First-principles data

| Compound | Space group | Case | Method | Remark | Result | measured |
|---|---|---|---|---|---|---|
| In2PAs | R3m | -1.2% biaxial strain in the (0001) plane | PBE+D3(BJ) | - | E_strained − E_unstrained 3.038 meV atom⁻¹; average in-plane stress (tensile positive) -1.514 GPa | - |
| Ba₂In₂O₅ | Ima2 | -0.75% uniaxial strain along [100] | HSE06@PBE | - | computed band gap 2.3 eV | Ba2In2O5 (Ima2): optical gap 2.94 eV (at an unstated temperature, by diffuse reflectance spectroscopy, on a polycrystal) |
| Ca2Y2CSb2 | P-6m2 | on the lattice of Ca2Y2CAs2 | DFT-PBEsol | doubtful | density of states within about 0.2 eV of the Fermi energy 0.126 states/eV per atom | - |
| Na₆S₅O | P3 | - | DFT-PBEsol | - | CBM effective mass 0.40 mₑ | - |